Calculated properties

DFT (PBE) gives cadmium metaarsenate in P-31m a polycrystalline shear modulus in the Voigt-Reuss-Hill approximation of 58.61 GPa, a Hill Young's modulus EH of 152.7 GPa, an elastic constant C11 of 297.3 GPa, an elastic constant C12 of 127.1 GPa and an elastic constant C13 of 62.49 GPa.
MEAM (force field) gives Co9FeMn2 in P4/mmm a polycrystalline shear modulus in the Voigt-Reuss-Hill approximation of 76.02 GPa, a Hill Young's modulus EH of 202.0 GPa, an elastic constant C11 of 264.8 GPa, an elastic constant C12 of 165.2 GPa, an elastic constant C13 of 161.3 GPa and an elastic constant C33 of 264.4 GPa.
MACE-MPA-0 (machine-learned potential) predicts that SnTiPbSrO6 in P4_2/mmc has a polycrystalline shear modulus in the Voigt-Reuss-Hill approximation of 86.94 GPa, a Hill Young's modulus EH of 219.9 GPa, a highest phonon frequency at q = 0 for the cell used in the calculation of 770.0 cm^-1, a relative energy E_rel (reference: F-43m ordering) of 10.45 meV/atom, a Hill-averaged Poisson ratio of 0.265 and a longitudinal wave speed cL in a polycrystal of 6.205 km s⁻¹.
rev-vdW-DF2 gives wurtzite BP in P63mc a polycrystalline shear modulus in the Voigt-Reuss-Hill approximation of 161.9 GPa, a Hill Young's modulus EH of 365.1 GPa, an E − E(P-6m2) of -418.9 meV/atom, a Hill-averaged Poisson ratio of 0.128 and a calculated Vickers hardness (empirical relation) of 24.44 GPa. In the lab, BP (F-43m) shows a shear modulus of 136 GPa, a Young's modulus of 362 GPa (polycrystal, nanoindentation) and a Poisson's ratio of 0.19. In the lab, BP (sphalerite (L.T.), F-43m) shows a microindentation hardness of 37 GPa.
SevenNet-0 (machine-learned potential) gives Fe2IrNi3B6 in Amm2 (remark: doubtful: it relaxed to a cell whose proportions differ from the given one's by over 8%) a polycrystalline shear modulus in the Voigt-Reuss-Hill approximation of 48.52 GPa, a Hill Young's modulus EH of 136.7 GPa, a Hill-averaged Poisson ratio of 0.408, a longitudinal wave speed cL in a polycrystal of 5.928 km s⁻¹, a transverse elastic wave velocity in the polycrystal of 2.332 km s⁻¹ and a Debye temperature (elastic) of 386.3 K.
PET-MAD-S 1.6 (machine-learned potential) gives CdBa3F8 in Pm-3m a polycrystalline shear modulus in the Voigt-Reuss-Hill approximation of 21.51 GPa, a Hill Young's modulus EH of 58.28 GPa, an elastic constant C11 of 107.8 GPa, an elastic constant C12 of 46.34 GPa, an elastic constant C44 of 16.89 GPa and a Hill-averaged Poisson ratio of 0.355.
SevenNet-l3i5+D3(BJ) (machine-learned potential) predicts that Cd2AsI in R3m (lattice parameters set to Cd2AsBr values) has a polycrystalline shear modulus in the Voigt-Reuss-Hill approximation of 4.37 GPa, a Hill Young's modulus EH of 12.62 GPa, an elastic constant C11 of 60.45 GPa, an elastic constant C12 of 44.71 GPa, an elastic constant C13 of 23.41 GPa and an elastic constant C33 of 50.14 GPa.
SevenNet-l3i5 (machine-learned potential) gives SnSi5Ge6 in P3m1 a polycrystalline shear modulus in the Voigt-Reuss-Hill approximation of 29.83 GPa, a Hill Young's modulus EH of 78.10 GPa, an elastic constant C11 of 112.7 GPa, an elastic constant C12 of 49.82 GPa, an elastic constant C13 of 41.82 GPa and an elastic constant C33 of 121.4 GPa.
DFT (PBE) gives Sc3AlGe in Pm-3m a polycrystalline shear modulus in the Voigt-Reuss-Hill approximation of 38.11 GPa, a Hill Young's modulus EH of 94.55 GPa, an elastic constant C11 of 168.7 GPa, an elastic constant C12 of 6.68 GPa, an elastic constant C44 of 21.76 GPa and a Hill-averaged Poisson ratio of 0.240.
MACE-MPA-0 (machine-learned potential) predicts that SrPbSn2O6 in P4/mmm has a polycrystalline shear modulus in the Voigt-Reuss-Hill approximation of 81.79 GPa, a Hill Young's modulus EH of 205.5 GPa, an elastic constant C11 of 260.8 GPa, an elastic constant C12 of 80.32 GPa, an elastic constant C13 of 80.13 GPa and an elastic constant C33 of 262.9 GPa.
PET-MAD-S 1.6 (machine-learned potential) gives Sn3Zr3N8 in Imm2 a polycrystalline shear modulus in the Voigt-Reuss-Hill approximation of 94.22 GPa and a Hill Young's modulus EH of 244.3 GPa.
DFT (PBEsol) gives Ga2InP3 in I-4m2 (lattice parameters set to InGa2As3 values) a polycrystalline shear modulus in the Voigt-Reuss-Hill approximation of 39.09 GPa, a Hill Young's modulus EH of 90.05 GPa, an elastic constant C11 of 99.58 GPa, an elastic constant C12 of 5.18 GPa and an elastic constant C13 of 23.61 GPa.
EAM (force field) predicts that Co2Ni2Cu4Al7 in P3m1 has a polycrystalline shear modulus in the Voigt-Reuss-Hill approximation of 22.91 GPa, a Hill Young's modulus EH of 63.83 GPa, an elastic constant C11 of 141.0 GPa, an elastic constant C12 of 106.9 GPa, an elastic constant C13 of 70.68 GPa and an elastic constant C33 of 129.6 GPa.
Stillinger-Weber (force field) gives ordered Cd0.2Hg0.8S in R3m a polycrystalline shear modulus in the Voigt-Reuss-Hill approximation of 27.21 GPa, a Hill Young's modulus EH of 71.90 GPa, an elastic constant C11 of 105.5 GPa, an elastic constant C12 of 49.66 GPa, an elastic constant C13 of 45.57 GPa and an elastic constant C33 of 110.8 GPa.
DFT (LDA) predicts that Sn2Cs2Br3I3 in Pmmm (remark: doubtful) has a polycrystalline shear modulus in the Voigt-Reuss-Hill approximation of 9.10 GPa, a Hill Young's modulus EH of 24.05 GPa, a Hill-averaged Poisson ratio of 0.322, a longitudinal wave speed cL in a polycrystal of 2.760 km s⁻¹, a transverse elastic wave velocity in the polycrystal of 1.415 km s⁻¹ and a Debye temperature (elastic) of 136.8 K.
SevenNet-0+D3(BJ) (machine-learned potential) gives magnesium metaniobate in P2_1/c a polycrystalline shear modulus in the Voigt-Reuss-Hill approximation of 58.35 GPa, a Hill Young's modulus EH of 152.8 GPa, a relative energy E_rel (reference: Pbcn ordering) of 34.23 meV/atom, a Hill-averaged Poisson ratio of 0.309, a longitudinal wave speed cL in a polycrystal of 6.582 km s⁻¹ and a transverse elastic wave velocity in the polycrystal of 3.459 km s⁻¹.
PET-OMAD-S (machine-learned potential) predicts that Sc3Al2InN6 in P-1 (P-1 order with 43% unlike pairs) has a polycrystalline shear modulus in the Voigt-Reuss-Hill approximation of 135.2 GPa, a Hill Young's modulus EH of 330.4 GPa, a highest phonon frequency at q = 0 for the cell used in the calculation of 678.1 cm^-1, a relative energy E_rel (reference: Cm ordering) of -5.154 meV/atom, a Hill-averaged Poisson ratio of 0.222 and a longitudinal wave speed cL in a polycrystal of 8.602 km s⁻¹.
PET-OMAD-S (machine-learned potential) gives wurtzite zinc monoselenide a polycrystalline shear modulus in the Voigt-Reuss-Hill approximation of 29.04 GPa, a Hill Young's modulus EH of 75.70 GPa, an elastic constant C11 of 106.1 GPa, an elastic constant C12 of 49.11 GPa, an elastic constant C13 of 36.73 GPa and an elastic constant C33 of 120.3 GPa. Experiment gives ZnSe (F-43m) a shear modulus of 29.1 GPa and a Young's modulus of 70 GPa.
GFN1-xTB (tight binding) gives In6P5As in Cm a polycrystalline shear modulus in the Voigt-Reuss-Hill approximation of 19.26 GPa and a Hill Young's modulus EH of 51.39 GPa.
DFT (PBE) predicts that hafnium(IV) oxide in P4_2/nmc (remark: doubtful) has a polycrystalline shear modulus in the Voigt-Reuss-Hill approximation of 48.22 GPa, a Hill Young's modulus EH of 132.8 GPa and a Hill-averaged Poisson ratio of 0.377. When HfO2 (P21/c) is measured, the shear modulus is 109.2 GPa (powder, sonic resonance at room temperature) and the Young's modulus is 283.6 GPa (powder, sonic resonance at room temperature). When HfO2 (phase not stated) is measured, the Poisson's ratio is 0.2.
GFN1-xTB (tight binding) gives ordered AlP0.6As0.4 in Cm a polycrystalline shear modulus in the Voigt-Reuss-Hill approximation of 34.60 GPa, a Hill Young's modulus EH of 88.95 GPa, a Hill-averaged Poisson ratio of 0.285, a calculated Vickers hardness (empirical relation) of 5.224 GPa, a longitudinal wave speed cL in a polycrystal of 6.275 km s⁻¹ and a transverse elastic wave velocity in the polycrystal of 3.439 km s⁻¹.
MACE-MPA-0 (machine-learned potential) predicts that Ni3ZrGeSi3 in Pm has a polycrystalline shear modulus in the Voigt-Reuss-Hill approximation of 43.98 GPa, a Hill Young's modulus EH of 119.4 GPa, a Hill-averaged Poisson ratio of 0.357, a longitudinal wave speed cL in a polycrystal of 5.663 km s⁻¹, a transverse elastic wave velocity in the polycrystal of 2.670 km s⁻¹ and a Debye temperature (elastic) of 368.8 K.
EAM (force field) predicts that CuTi in R-3m (remark: doubtful: it relaxed to a cell whose proportions differ from the given one's by over 8%) has a polycrystalline shear modulus in the Voigt-Reuss-Hill approximation of 29.02 GPa, a Hill Young's modulus EH of 78.64 GPa and an E − E(P-6m2) of 7.71 meV/atom. In experiments on CuTi (amorphous), the Young's modulus is 96.7 GPa (293 K).
MACE-MPA-0 (machine-learned potential) predicts that NbRu2IrO8 in Imm2 has a polycrystalline shear modulus in the Voigt-Reuss-Hill approximation of 61.75 GPa, a Hill Young's modulus EH of 170.4 GPa, a Hill-averaged Poisson ratio of 0.380, a longitudinal wave speed cL in a polycrystal of 6.521 km s⁻¹, a transverse elastic wave velocity in the polycrystal of 2.868 km s⁻¹ and a Debye temperature (elastic) of 429.1 K.
MACE-MPA-0 (machine-learned potential) gives Ga2B2AsSb3 in Pm a polycrystalline shear modulus in the Voigt-Reuss-Hill approximation of 33.41 GPa, a Hill Young's modulus EH of 86.41 GPa, a Hill-averaged Poisson ratio of 0.293, a calculated Vickers hardness (empirical relation) of 5.045 GPa, a longitudinal wave speed cL in a polycrystal of 4.523 km s⁻¹ and a transverse elastic wave velocity in the polycrystal of 2.446 km s⁻¹.
SevenNet-0 (machine-learned potential) predicts that face-centered cubic aluminium has a polycrystalline shear modulus in the Voigt-Reuss-Hill approximation of 22.22 GPa, a Hill Young's modulus EH of 61.06 GPa, an E − E(P63/mmc) of -0.87 meV/atom, a Hill-averaged Poisson ratio of 0.374, a longitudinal wave speed cL in a polycrystal of 6.366 km s⁻¹ and a transverse elastic wave velocity in the polycrystal of 2.857 km s⁻¹. In the lab, Al (Fm-3m) shows a shear modulus of 26 GPa (bulk), a Young's modulus of 68.9 GPa (fcc, 298 K), a Poisson's ratio of 0.347 (isotropic-solid value), a longitudinal speed of sound of 6260 m/s (from measured elastic properties) and a transverse speed of sound of 3111 m/s (isotropic, derived from tabulated elastic moduli).
PET-OMat-S (machine-learned potential) predicts that RuNbTiHfN4 in P2/m has a polycrystalline shear modulus in the Voigt-Reuss-Hill approximation of 101.8 GPa, a Hill Young's modulus EH of 270.8 GPa, a Hill-averaged Poisson ratio of 0.331, a longitudinal wave speed cL in a polycrystal of 6.575 km s⁻¹, a transverse elastic wave velocity in the polycrystal of 3.305 km s⁻¹ and a Debye temperature (elastic) of 502.1 K.
PET-MAD-S 1.6 (machine-learned potential) gives potassium tetrafluorogallate in I-4m2 a polycrystalline shear modulus in the Voigt-Reuss-Hill approximation of 15.20 GPa, a Hill Young's modulus EH of 38.64 GPa, an elastic constant C11 of 56.01 GPa, an elastic constant C12 of 19.98 GPa, an elastic constant C13 of 16.91 GPa and an elastic constant C33 of 38.73 GPa.
PET-OMat-S (machine-learned potential) gives WAlN2 in P-3m1 a polycrystalline shear modulus in the Voigt-Reuss-Hill approximation of 198.4 GPa, a Hill Young's modulus EH of 490.5 GPa, an elastic constant C11 of 558.8 GPa, an elastic constant C12 of 178.0 GPa, an elastic constant C13 of 151.4 GPa and an elastic constant C33 of 720.8 GPa.
DFT (PBE) gives CSiO4 in F-43m a polycrystalline shear modulus in the Voigt-Reuss-Hill approximation of 70.03 GPa, a Hill Young's modulus EH of 185.7 GPa, an elastic constant C11 of 234.0 GPa, an elastic constant C12 of 150.1 GPa and an elastic constant C44 of 98.72 GPa.
PET-OMAD-S (machine-learned potential) predicts that GaInAsSb in R3m has a polycrystalline shear modulus in the Voigt-Reuss-Hill approximation of 25.14 GPa, a Hill Young's modulus EH of 64.70 GPa, an elastic constant C11 of 90.45 GPa, an elastic constant C12 of 33.61 GPa, an elastic constant C13 of 27.57 GPa and an elastic constant C33 of 96.63 GPa.
PET-OMat-S (machine-learned potential) predicts that Re2Na2AsP in P4mm has a polycrystalline shear modulus in the Voigt-Reuss-Hill approximation of 26.34 GPa, a Hill Young's modulus EH of 68.85 GPa, an elastic constant C11 of 118.7 GPa, an elastic constant C12 of 55.58 GPa, an elastic constant C13 of 38.39 GPa and an elastic constant C33 of 65.69 GPa.